Computed values

## orthorhombic GaIn4P4Sb (#44), at 3 GPa
hybrid DFT (HSE06) results
theoretical smallest direct gap: 0.998 eV

## WSSe (P-6m2), +2.4% shear strain between [1-100] and [0001]
HSE06+D3 results
theoretical smallest direct gap: 1.344 eV
strain energy Es: 0.488 meV/atom
shearing stress (τ): 0.318 GPa
experimental value: WSSe (alloy, P63/mmc): optical gap = 1.77 eV (1 layer, micro-photoluminescence peak)

## trigonal Ga2InScN4 (#156)
hybrid DFT (HSE06) results
theoretical smallest direct gap: 2.226 eV

## rock-salt SrO (Fm-3m), +1.5% uniaxial strain along [001]
Hartree-Fock results
theoretical smallest direct gap: 12.92 eV
experimental value: unstrained SrO (NaCl structure, Fm-3m): smallest direct gap = 5.79 eV (2 K, at X)

## rock-salt BaO (#225), (001) biaxial strain, ε = -1.2%
DFT (r2SCAN) results
theoretical smallest direct gap: 2.260 eV
experimental value: unstrained BaO (NaCl type, Fm-3m): smallest direct gap = 3.98 eV (single crystal, 2 K, direct gap at X point)

## rhombohedral BiLuO3 (#148), at 8 GPa
PBE0 results
theoretical smallest direct gap: 4.307 eV

## monoclinic Pb6SSe3Te2 (#12)
PBE0+SOC results
theoretical smallest direct gap: 0.776 eV

## trigonal La2Se3 (#164)
r2SCAN+D3(BJ) results
theoretical smallest direct gap: 2.207 eV
experimental value: La2Se3 (I-43d): band gap = 2.3 eV

## trigonal Zn7CdS6Se2 (#156)
DD-RSH-CAM results
theoretical smallest direct gap: 3.127 eV

## Mg4ZnS3Se2 (R3m), -0.5% biaxial strain in the (0001) plane
SCAN0 results
theoretical smallest direct gap: 4.286 eV

## rhombohedral Al5PSb4 (#160)
HSEsol results
theoretical smallest direct gap: 0.898 eV

## rhombohedral Zn3Mg2Se4Te (#160), -1.2% strain applied along the [1-100] axis
hybrid DFT (HSE06) results
theoretical smallest direct gap: 1.471 eV
strain energy Es: 0.714 meV/atom
uniaxial tensile stress (negative in compression): -0.738 GPa